Calculated properties

Formula & Space group & Case & Functional & Remark & Result & experiment \\
\hline
Ti2Ge5C7 & #160 & - & GFN1-xTB (tight binding) & - & calculated band gap E_g 0.92 eV & - \\
CsNa2LaCl6 & #146 & - & r2SCAN meta-GGA & - & density 2.865 g/cm³; average nearest-neighbour interatomic distance 2.839 Å; lattice parameter along the a axis 7.340 Å; lattice parameter c 19.77 Å; Cl-site bond length averaged over the 3 nearest neighbours 2.819 Å & - \\
Ti3MoSi2 & Fmm2 & +2% uniaxial strain along [010] & DFT-LDA & - & atomic volume 14.5 Å³ per atom & - \\
Co7Ga & #225 & - & r2SCAN meta-GGA & - & lowest zone-center optical phonon frequency (negative if imaginary) 128.7 cm^-1 & - \\
CrB-type tungsten monoboride & - & uniaxially strained by +2.4% along [010], zero transverse strain & DFT (PBEsol) & - & calculated band gap E_g 0.00 eV & unstrained WB (Cmcm): band gap 0 eV (a metal, no gap) \\
BaAgGe3 & #42 & - & r2SCAN meta-GGA & - & lattice parameter c 10.55 Å; density 6.676 g/cm³; average nearest-neighbour interatomic distance 2.823 Å; mean Ag–neighbor distance (5 nearest neighbors) 2.654 Å & - \\
BeAg2TiS4 & #121 & under uniaxial strain of -2% in the [100] direction & HSE06 hybrid DFT & - & lowest zone-center optical phonon frequency (negative if imaginary) 51.54 cm^-1 & - \\
Sr2PdCuN & #123 & - & DFT (PBEsol) & - & in-plane ρλ product 59.39 10⁻¹⁶ Ω m²; c-axis resistivity scaling figure of merit (ρ_0λ) 25.87 10⁻¹⁶ Ω m²; VRH Poisson's ratio 0.271; longitudinal wave velocity of the polycrystalline aggregate 4.474 km/s; aggregate shear-wave velocity V_S 2.506 km/s; Debye temperature from elastic constants 305.4 K & - \\
Cs2MoOCl5 & #107 & - & r2SCAN meta-GGA & - & lowest zone-center optical phonon frequency (negative if imaginary) 25.92 cm^-1 & - \\
InAl2P2As & #119 & (110) plane strained biaxially by -3% & r²SCAN+D4 & - & atomic volume 22.0 Å³ per atom & - \\
MnGa2 & #123 & - & PET-OMat-S (machine-learned potential) & - & atomic volume 16.1 Å³ per atom & - \\
Ca3Al2As4 & #15 & +2.4% biaxial strain parallel to (010), zero out-of-plane strain & DSH & - & calculated band gap E_g 1.98 eV & - \\
In3GaP2Sb2 & Cm & at 1 GPa & MACE-MPA-0 (machine-learned potential) & - & lowest zone-center optical phonon frequency (negative if imaginary) 40.57 cm^-1 & - \\
ordered Mg0.4Zn0.6O & #8 & - & MACE-MPA-0 (machine-learned potential) & - & formation energy -2.05 eV per atom & - \\
MnNiPdSe6 & P312 & - & HSE06 hybrid DFT & not the ground state; doubtful: it includes the strain energy of another functional's geometry & formation energy -0.35 eV per atom & - \\
KInS & #11 & - & HSE06 hybrid DFT & - & calculated lowest direct bandgap 1.842 eV & - \\
Sr3Cu2Mg2P4 & P-3m1 & - & HSE06 hybrid DFT & - & calculated lowest direct bandgap 1.716 eV; harmonic average of the effective mass of holes over crystal directions 0.232 mₑ; arithmetic mean of the Voigt and Reuss shear moduli 46.77 GPa; Young's modulus (Voigt–Reuss–Hill average) 112.4 GPa; c11 136.7 GPa; c12 35.75 GPa & - \\
sodium yttrium oxide & #194 & under uniaxial strain of +2% in the [11-20] direction & TM & - & energy difference ΔE with respect to the unstrained lattice 3.050 meV atom⁻¹; uniaxial tensile stress (negative in compression) 3.752 GPa & - \\
Mg2Zn3Al & #166 & +1.6% biaxial strain parallel to (0001), zero out-of-plane strain & r2SCAN meta-GGA & - & calculated band gap E_g 0.00 eV & - \\
IrPt3Rh4 & #166 & at p = 3 GPa & DFT (PBEsol) & - & D(E) averaged from about 0.2 eV below to about 0.2 eV above E_F 1.473 states/eV per atom & - \\
NaMgBN2 & #119 & under uniaxial strain of -2.25% in the [001] direction & DFT (PBEsol) & - & total (electronic + ionic) dielectric constant 6.0 & - \\
GaN & P63/mmc & - & r²SCAN+D3(BJ) & doubtful: it includes the strain energy of another functional's geometry & formation energy -0.13 eV per atom & GaN (P63mc): formation enthalpy -0.817 eV/atom (N2 equilibrium pressure) \\
ordered HgS0.75Se0.25 & #156 & - & PET-MAD-S 1.6 (machine-learned potential) & - & arithmetic mean of the Voigt and Reuss shear moduli 12.71 GPa; Young's modulus (Voigt–Reuss–Hill average) 35.23 GPa; c11 69.29 GPa; c12 45.64 GPa; c13 38.39 GPa; c33 81.11 GPa & - \\
layered perovskite K2SrTa2O7 & - & at p = 12 GPa & AK13 & - & one-third of the trace of the high-frequency dielectric tensor 3.781; long-wavelength index of refraction (isotropic average) 1.944; birefringence Δn (n_e − n_o) -0.094 & - \\
IrPt & #166 & keeping the IrRh lattice & DFT-LDA & - & D(E) averaged from about 0.2 eV below to about 0.2 eV above E_F 1.213 states/eV per atom; average band velocity magnitude at E_F 5.296 10⁵ m/s & - \\
NaLi5Br2I4 & Cmmm & - & r2SCAN meta-GGA & - & one-third of the trace of the high-frequency dielectric tensor 3.481; long-wavelength index of refraction (isotropic average) 1.866 & - \\
CsKPdSi2 & #187 & - & MACE-MPA-0 (machine-learned potential) & - & lowest zone-center optical phonon frequency (negative if imaginary) -26.79 cm^-1 & - \\
LiSrBi & #194 & - & DFT-LDA & - & harmonic average of the effective mass of holes over crystal directions 0.101 mₑ & - \\
CsIrSe2 & P-3m1 & - & DFT (PBEsol) & - & lowest zone-center optical phonon frequency (negative if imaginary) 53.79 cm^-1; one-third of the trace of the high-frequency dielectric tensor 10.72; long-wavelength index of refraction (isotropic average) 3.274 & - \\
LaLuSe3 & #62 & - & HSE06 hybrid DFT & - & atomic volume 27.6 Å³ per atom & - \\
Ni2Li & #164 & - & mBEEF & doubtful & total magnetic moment per atom 0.40 μB/atom & - \\
calcite calcium carbonate & #167 & at p = 8 GPa & HSE06+BSE & - & E_b (lowest direct exciton) 2.975 eV; spectral position of the lowest-energy bright exciton 6.038 eV; refractive index at λ = 589 nm from the Bethe–Salpeter equation 1.744 & CaCO3 (R-3c) at ambient pressure: refractive index 1.59 (293 K) \\